Calculated properties

We ran r²SCAN+U on NiPtF6 (nickel platinum fluoride) [Fm-3m] and found that its hydrostatic pressure coefficient of the energy gap is 30.6 meV/GPa, its theoretical volumetric deformation potential of the energy gap is -2.92 eV, its theoretical V(∂E_g^dir/∂V) is -2.92 eV, its volume dependence of the magnetic moment, ∂ln m/∂ln V is 0.07 and its B is 95.3 GPa.
We ran r2SCAN meta-GGA on Mn4Te3Se [P-6m2] and found that its hydrostatic pressure coefficient of the energy gap is -64.0 meV/GPa, its theoretical volumetric deformation potential of the energy gap is 3.67 eV, its theoretical V(∂E_g^dir/∂V) is 2.06 eV, its volume dependence of the magnetic moment, ∂ln m/∂ln V is 0.25 and its B is 57.3 GPa.
We ran r²SCAN+rVV10 on C11H9F2NO3 [P21] and found that its hydrostatic pressure coefficient of the energy gap is -37.7 meV/GPa, its theoretical volumetric deformation potential of the energy gap is 0.52 eV, its theoretical V(∂E_g^dir/∂V) is 0.86 eV and its B is 13.9 GPa.
We ran r²SCAN+rVV10 on PbC10N2H8Br2 [C2/m] and found that its hydrostatic pressure coefficient of the energy gap is -148 meV/GPa, its theoretical volumetric deformation potential of the energy gap is 2.11 eV, its theoretical V(∂E_g^dir/∂V) is 1.59 eV and its B is 14.2 GPa.
When C8H24FeN2Se10Sn4 [I-4] is calculated with r²SCAN+rVV10, the hydrostatic pressure coefficient of the energy gap is 12.4 meV/GPa, the theoretical volumetric deformation potential of the energy gap is -0.18 eV, the theoretical V(∂E_g^dir/∂V) is -0.52 eV, the volume dependence of the magnetic moment, ∂ln m/∂ln V is 0.02 and the B is 14.7 GPa.
When Na2C2 (sodium carbide) [I41/acd] is calculated with r2SCAN meta-GGA, the hydrostatic pressure coefficient of the energy gap is -23.3 meV/GPa, the theoretical volumetric deformation potential of the energy gap is 0.74 eV, the theoretical V(∂E_g^dir/∂V) is 0.57 eV and the B is 31.8 GPa.
We ran r2SCAN meta-GGA on AgScF4 (silver scandium fluoride) [P21/c] and found that its hydrostatic pressure coefficient of the energy gap is 14.6 meV/GPa, its theoretical volumetric deformation potential of the energy gap is -0.54 eV, its theoretical V(∂E_g^dir/∂V) is -0.77 eV and its B is 36.8 GPa.
When YBiO3 (yttrium bismuth oxide) [R3c] is calculated with r2SCAN meta-GGA, the hydrostatic pressure coefficient of the energy gap is -22.1 meV/GPa, the theoretical volumetric deformation potential of the energy gap is 1.01 eV, the theoretical V(∂E_g^dir/∂V) is 1.70 eV and the B is 45.9 GPa.
We ran r2SCAN meta-GGA on Ba4AgSb3O12 [Im-3m] and found that its hydrostatic pressure coefficient of the energy gap is -4.7 meV/GPa, its theoretical volumetric deformation potential of the energy gap is 0.60 eV and its B is 129 GPa.
We ran r2SCAN meta-GGA on Ga2(SeO4)3 [R-3] and found that its hydrostatic pressure coefficient of the energy gap is 76.3 meV/GPa, its theoretical volumetric deformation potential of the energy gap is -4.43 eV, its theoretical V(∂E_g^dir/∂V) is -4.84 eV and its B is 58.1 GPa.
We ran r2SCAN meta-GGA on wurtzite ZnSe [P63mc] and found that its hydrostatic pressure coefficient of the energy gap is 65.9 meV/GPa, its theoretical volumetric deformation potential of the energy gap is -4.28 eV, its theoretical V(∂E_g^dir/∂V) is -4.28 eV and its B is 64.9 GPa. In the lab, ZnSe (F-43m) shows a pressure slope of the gap of 70 meV/GPa (direct gap E0) and a bulk modulus of 62.4 GPa.
We ran r²SCAN+rVV10 on In2GaF5 (indium gallium fluoride) [I4mm] and found that its hydrostatic pressure coefficient of the energy gap is -255 meV/GPa, its theoretical volumetric deformation potential of the energy gap is 3.98 eV and its B is 15.6 GPa.
We ran r²SCAN+rVV10 on Ga4Te3 (gallium telluride) [Pnnm] and found that its hydrostatic pressure coefficient of the energy gap is -43.9 meV/GPa, its theoretical volumetric deformation potential of the energy gap is 1.42 eV, its theoretical V(∂E_g^dir/∂V) is 1.44 eV and its B is 32.4 GPa.
We ran r²SCAN+U on beta-iron(II) molybdate and found that its hydrostatic pressure coefficient of the energy gap is -47.8 meV/GPa, its theoretical volumetric deformation potential of the energy gap is 4.55 eV, its theoretical V(∂E_g^dir/∂V) is 4.55 eV, its volume dependence of the magnetic moment, ∂ln m/∂ln V is 0.04 and its B is 95.3 GPa.
We ran r²SCAN+rVV10 on Cs3Bi2Br9 (cesium bismuth bromide) [P-3m1] and found that its hydrostatic pressure coefficient of the energy gap is -129 meV/GPa, its theoretical volumetric deformation potential of the energy gap is 2.02 eV, its theoretical V(∂E_g^dir/∂V) is 1.55 eV and its B is 15.7 GPa. In the lab, Cs3Bi2Br9 (P-3m1) shows a bulk modulus of 12 GPa (powder, synchrotron XRD in diamond anvil cell).
When CuF3 (copper(III) fluoride) [R-3c] is calculated with r2SCAN meta-GGA, the hydrostatic pressure coefficient of the energy gap is 28.0 meV/GPa, the theoretical volumetric deformation potential of the energy gap is -1.23 eV, the theoretical V(∂E_g^dir/∂V) is -0.57 eV, the volume dependence of the magnetic moment, ∂ln m/∂ln V is -0.36 and the B is 43.9 GPa.